Compound & Symmetry & System & Theory & Remark & Volume per atom [Å³/atom] & experiment \\
\hline
In$_{2}$BP$_{3}$ & P3m1 & - & MACE-MPA-0 (machine-learned potential) & - & 21.6 & - \\
Co$_{2}$ThGe$_{2}$ & P4/nmm & ferromagnetic configuration & r²SCAN & doubtful & 16.4 & - \\
AlSc$_{3}$N$_{4}$ & I4/mmm & (001) biaxial strain, ε = +0.5% & r²SCAN & - & 10.8 & - \\
W3MoSe6Te2 & P3m1 & -0.75% biaxial strain in the (0001) plane & PBE+D3(BJ) & - & 20.6 & - \\
Bi$_{4}$Se$_{3}$Te$_{3}$ & P2/m & - & PBE+D3(BJ) & - & 30.9 & - \\
HfSi$_{2}$O$_{6}$ & C2 & - & PET-OMAD-S (machine-learned potential) & - & 15.5 & - \\
TaHf$_{3}$C$_{3}$Sn & P3m1 & external pressure of 6 GPa & PET-OMAD-S (machine-learned potential) & - & 15.8 & - \\
cubic MoBaO$_{3}$ & - & external pressure of 5 GPa & PW91+U & - & 13.2 & - \\
MnBi & P63/mmc & -1.2% biaxial strain in the (0001) plane & SevenNet-l3i5 (machine-learned potential) & - & 23.0 & unstrained MnBi (P63/mmc): volume = 24.50 Å³/atom (diffraction) \\
Ga5BN3P3 & Cm & - & GGA-PBE & - & 14.9 & - \\
wurtzite InP & P63mc & - & PBE+D3 & - & 25.8 & InP (F-43m): volume = 25.27 Å³/atom (diffraction) \\
In2GaAlSb4 & Cm & - & PBE+D3 & - & 32.8 & - \\
α-quartz GeO$_{2}$ & - & - & GGA-PBE & - & 14.4 & volume = 13.54 Å³/atom (298 K, diffraction) \\
Pb$_{5}$Si$_{3}$C$_{2}$ & Cm & - & PET-OMat-S (machine-learned potential) & - & 24.1 & - \\
Ga3As2Sb & I-4m2 & - & DFT-LDA & - & 24.0 & - \\
cubic perovskite caesium cadmium fluoride & Pm$\bar{3}$m, cubic & under biaxial strain of -1% in the (001) plane & r²SCAN & - & 17.8 & - \\